Calculated properties

MnPd5 in Cmmm was studied in DFT-LDA, where its magnetic moment per atom equals 0.76 μB per atom. MnAlF5 in Immm was studied in r2SCAN+rVV10, where its magnetic moment per atom equals 0.71 μB per atom. Within HSE06 hybrid DFT, Ti4WCu3 in P4/mmm is found to have a magnetic moment per atom of 0.42 μB per atom. Within DFT (PBEsol), ZrFe4Co in R3m is found to have a magnetic moment per atom of 1.62 μB per atom. Ti3WO8 in Immm was studied in MS-B86bl, where its magnetic moment per atom equals 0.15 μB per atom. VPd3 in Pm-3m was studied in r2SCAN+SOC (remark: not the ground state; doubtful), where its magnetic moment per atom equals 0.33 μB per atom. WV2S5Te in Cm (on the lattice of WMo2S5Te) was studied in r2SCAN+D3(BJ), where its magnetic moment per atom equals 0.18 μB per atom. Within HSE12s, CrPtS2 in R-3m (remark: doubtful: it relaxed to a cell whose proportions differ from the given one's by over 8%) is found to have a magnetic moment per atom of 0.73 μB per atom. Within HSE06 hybrid DFT, MnHgCl2 in C2/m (remark: doubtful: it relaxed to a cell whose proportions differ from the given one's by over 8%) is found to have a magnetic moment per atom of 0.00 μB per atom. Experiment gives unstrained MnPt3 (Pm-3m) a saturation moment per atom of 1.01 μB. L12 MnPt3 (+0.8% biaxial strain in the (110) plane) was studied in DFT (PBEsol), where its magnetic moment per atom equals 1.05 μB per atom. Within DFT-LDA, MgTaNi2 in Fm-3m (on the lattice of MgTaRu2) is found to have a magnetic moment per atom of 0.00 μB per atom. Within DFT-LDA, VZnGa2 in P4/mmm is found to have a magnetic moment per atom of 0.07 μB per atom.